Q: What does MS-PBEl give for zinc metatitanate (space group R-3) (R-3 ordering, 38% unlike pairs)?
A: The theoretical band gap is 2.82 eV.
In experiments on ZnTiO3 (c-ZnTiO3), the optical gap is 3.36 eV (assigned to this phase in a multiphase sol-gel powder, DR UV-vis).

Q: What does GW (G0W0 from r2SCAN) give for YPb2SbO6 (space group Fm-3m) (with the lattice vectors of Ba2YSbO6)?
A: The theoretical band gap is 2.87 eV.

Q: What does mTASK give for K2NiCl5 (space group I4mm)?
A: The theoretical band gap is 0.86 eV.

Task: estimate the hybrid DFT (HSE06) result for Co4Hf5Ge (space group P4/mmm).
Answer: theoretical band gap 0.00 eV

Task: estimate the PBEsol+DMFT result for Ni5Co2Fe5 (space group C2/m) (+3.38% shear deformation between [010] and [001]).
Answer: theoretical band gap 0.00 eV

Q: What does HSEsol give for Al4La3Ge2 (space group C2/m)?
A: The theoretical band gap is 0.00 eV.

Task: estimate the hybrid DFT (HSE06) result for carbon dioxide (space group P42/mnm) (P42/mnm before relaxation).
Answer: theoretical band gap 8.43 eV

Task: estimate the DFT-LDA result for GeBr3 (space group R-3).
Answer: theoretical band gap 2.58 eV

Task: estimate the vdW-DF3-opt2 result for β-GaCo (pressure: 5 GPa).
Answer: theoretical band gap 0.00 eV

Q: What does DFT (r2SCAN) give for strontium aluminate (space group P21/m)?
A: The theoretical band gap is 5.18 eV.
When SrAl2O4 (P21) is measured, the optical gap is 6.5 eV (onset of fundamental absorption in VUV spectra).

Q: What does r2SCAN+D3(BJ) give for C12H7NO3 (space group P-1) (pressure: 2 GPa)?
A: The theoretical band gap is 1.96 eV.

Task: estimate the OFR2 result for TiTa2Si2C5 (space group P3m1) (pressure: 20 GPa).
Answer: theoretical band gap 0.00 eV

Task: estimate the r2SCAN50+SOC result for CuAgSbO3 (space group Pc) (at 10 GPa).
Answer: theoretical band gap 5.56 eV

Task: estimate the hybrid DFT (HSE06) result for Al3Rh2 (space group P-3m1).
Answer: theoretical band gap 0.00 eV

Q: What does hybrid DFT (HSE06) give for Pb3Sn (space group Pmmn)?
A: The theoretical band gap is 0.00 eV.

Q: What does DFT (PBEsol) give for PbCu2Hf2SiAs2 (space group P-4m2)?
A: The theoretical band gap is 0.00 eV.